Calculated properties

Within G₀W₀@HSE06, K2VAsO5 [No. 6] (start: HSE06) is found to have a lowest direct QP gap from one-shot GW starting from HSE06 of 3.71 eV and a difference between the lowest direct and fundamental band gaps (E_dir − E_g) from G₀W₀ on top of HSE06 of 0.00 eV.
LaPt2Si2 [No. 139] was studied in DFT-r2SCAN, where its crystal density equals 10.65 g/cm^3, its energy above the convex hull of competing phases equals 27 meV per atom, its cohesive energy (E_coh) equals 6.09 eV/atom and its density of states at the Fermi level equals 0.39 per eV per atom.
Within DFT-r2SCAN, KNi2(PO4)2 [No. 148] is found to have a formation energy from the elements of -1.96 eV/atom.
alpha-bismuth monoiodide was studied in r²SCAN+rVV10, where its calculated energy gap equals 0.91 eV. Measurements on it find a band gap of 0.17 eV (roughly, a direct gap, at 80 K, by angle-resolved photoemission, on a single crystal).
The (10-11) surface plane of ScMgIn [No. 156] was studied in DFT-r2SCAN, where its surface energy per unit area equals 1.07 J m⁻².
Within DFT-HSE06, Na2ZnSiSe4 [I-4] is found to have a calculated min. direct gap of 3.26 eV.
Gd8O5N4H2 [No. 160] was studied in DFT-r2SCAN, where its max. atomic moment equals 6.91 μB, its saturation magnetization equals 0.00 T and its FM stabilisation energy against the most favourable competing order equals -2 meV per magnetic atom.
ordered Ge0.5Si0.5C [No. 122] was studied in DFT-r2SCAN, where its V/N equals 11.1 Å3/atom.
SrRu3Ga2 [No. 191] was studied in DFT-r2SCAN, where its max. atomic moment equals 1.00 μB, its saturation magnetization equals 0.32 T, its magnitude of the spin polarisation of the Fermi-level density of states equals 29 % and its FM stabilisation energy against the most favourable competing order equals 11 meV per magnetic atom.
CoMoTeO6 [No. 18] was studied in DFT-PBE, where its crystal density equals 4.98 g/cm^3, its energy above the convex hull of competing phases equals 60 meV per atom and its cohesive energy (E_coh) equals 4.96 eV/atom.
Cs3Zn4Sb5O18 [No. 150] was studied in r²SCAN+rVV10, where its magnetic moment per atom equals 0.00 μ_B/atom.
AgAsO3 [No. 12] was studied in DFT-r2SCAN, where its formation energy from the elements equals -0.96 eV/atom.
Within r²SCAN+rVV10, KAlS2 [No. 122] is found to have a formation energy from the elements of -1.48 eV/atom.
Li2MgTl [No. 225] was studied in DFT-r2SCAN, where its magnetic moment per atom equals 0.00 μ_B/atom.
Within DFT-r2SCAN, europium iron arsenide (EuFe2As2) [No. 139] is found to have a crystal density of 7.19 g/cm^3, an energy above the convex hull of competing phases of -57 meV per atom, a cohesive energy (E_coh) of 4.10 eV/atom and a density of states at the Fermi level of 0.23 per eV per atom.
Within DFT-r2SCAN, Pa2Ru3Ga [No. 166] is found to have a magnetic moment per atom of 0.00 μ_B/atom.
Ra2CoMoO6 [Fm-3m] was studied in r²SCAN+U, where its magnetic moment per atom equals 0.00 μ_B/atom.
Sc3NiCuSi [No. 5] was studied in DFT-r2SCAN, where its magnetic moment per atom equals 0.00 μ_B/atom.
Within r²SCAN+rVV10, K4Os2TaNbO12 [I41/amd] is found to have a calculated energy gap of 0.60 eV.
NaTlCl2 [No. 63] was studied in r²SCAN+rVV10, where its V/N equals 26.4 Å3/atom.
Within DFT-r2SCAN, BaLaMnFeO6 [No. 216] is found to have a crystal density of 6.72 g/cm^3, an energy above the convex hull of competing phases of 39 meV per atom and a cohesive energy (E_coh) of 5.76 eV/atom.
Within r²SCAN+rVV10, KMn2PS [No. 107] is found to have a V/N of 21.3 Å3/atom.
Within an optimally tuned hybrid (PBE-based), BiCdO2I [Amm2] is found to have a tuned short-range exact-exchange mixing parameter of 37.3 % and a mean-square spread of the Wannier orbital chosen for optimal tuning of 2.78 Å².
YCuAl [No. 189] was studied in DFT-r2SCAN, where its magnetic moment per atom equals 0.00 μ_B/atom.
Within DFT-HSE06, KSrAs [P4/nmm] is found to have a calculated min. direct gap of 1.68 eV.
CrTi3O6 [No. 206] was studied in r²SCAN+U+rVV10, where its V/N equals 10.7 Å3/atom.
Within DFT-PBE, copper aluminate spinel is found to have a magnetic moment per atom of 0.14 μ_B/atom.
Within DFT-r2SCAN, ZnFe4S5 [No. 85] is found to have a crystal density of 3.72 g/cm^3 and a cohesive energy (E_coh) of 4.02 eV/atom.
Within r²SCAN+rVV10, Lu2HfH2O4 [No. 137] is found to have a V/N of 11.3 Å3/atom.
lead sulfite (PbSO3) [No. 62] was studied in DFT-HSE06, where its calculated min. direct gap equals 4.97 eV.
RbMnCl4 [No. 123] was studied in r²SCAN+U, where its V/N equals 29.7 Å3/atom.
Within r²SCAN+rVV10, zirconium phosphite (Zr(HPO3)2) [No. 164] is found to have a calculated energy gap of 4.85 eV.